We ran LDA on SrLiSb (P63/mmc) and found that its CBM effective mass is 0.36 m0. We ran MACE-MPA-0 (machine-learned potential) on Sn2Ge3C (P3m1) and found that its lowest zone-center optical phonon frequency (negative if imaginary) is 41.90 cm-1. We ran SevenNet-l3i5 (machine-learned potential) on Ti2Ni7 (C2/m) and found that its average volume per atom is 11.8 Å³/atom. We ran SCAN0 on TlGaSSe (P63mc) (+2.4% axial strain in the [11-20] direction) and found that its calculated Eg^dir is 1.577 eV. We ran TASK on VIr7 (P-6m2) and found that its near-Fermi-level density of states (DOS, window half-width ≈ 0.2 eV) is 0.817 states/eV per atom. We ran SCAN on SrPdMnGe2 (I-4m2) and found that its calculated VBM–CBM gap is 0.00 eV. We ran WC on ScAgCd2 (Fm-3m) and found that its near-Fermi-level density of states (DOS, window half-width ≈ 0.2 eV) is 0.436 states/eV per atom and its avg. Fermi velocity vF is 5.713 10⁵ m/s. When Ta3Co4Al (P4/mmm) is calculated with r²SCAN, the heat of formation is -0.21 eV/atom. When KCo2S2 (I4/mmm) is calculated with PBEsol (remark: doubtful: it relaxed to a cell whose proportions differ from the given one's by over 8%), the heat of formation is -0.71 eV/atom. We ran PBEsol on tetragonal rutile VO2 (+1.5% axial strain in the [110] direction) and found that its average volume per atom is 9.7 Å³/atom. In the lab, unstrained VO2 (P42/mnm) shows a volume of 9.77 Å³/atom (diffraction). We ran PBEsol on Ti2InTe4 (P2/m) (remark: without LO-TO splitting) and found that its ω_max(Γ) is 282 cm-1. When BaBiF6 (R-3m) (P = 8 GPa) is calculated with M11-L, the near-Fermi-level density of states (DOS, window half-width ≈ 0.2 eV) is 0.434 states/eV per atom.